Computed values

When Mg2Tb Laves phase is calculated with DFT-r2SCAN, the ħω_p is 3.11 eV, the v_F,rms is 3.19 ×10⁵ m/s, the λ × ρ_0 is 17.3 ×10⁻¹⁶ Ω m², the lowest Drude plasma frequency is 2.86 eV, the largest principal plasma frequency is 3.23 eV and the electrical resistivity times electron mean free path (ρ·λ) for transport along the best axis is 16.2 ×10⁻¹⁶ Ω m².
We ran r²SCAN+U on MoP2O7 (C2, no. 5) and found that its cell volume per atom is 12.1 Å^3/atom. Measurements on MoP2O7 (Pa-3) find a volume of 12.53 Å³/atom (diffraction).
When C13H13BrO4S (P-1, no. 2) is calculated with r²SCAN+rVV10 shifted to the HSE06 gap, the RI (long-wavelength limit) is 1.75, the ion-clamped dielectric constant is 3.06, the real part of the complex refractive index at 589 nm is 1.79, the long-wavelength birefringence is 0.291, the birefringence (λ = 589 nm) is 0.332 and the Abbe number V_d is 25.
We ran DFT-r2SCAN on Al7Cu2Y3 (R-3m, no. 166) and found that its average Bader volume per Y atom is 16.8 Å3, its average Bader volume per Cu atom is 22.1 Å3 and its average Bader volume per Al atom is 17.8 Å3.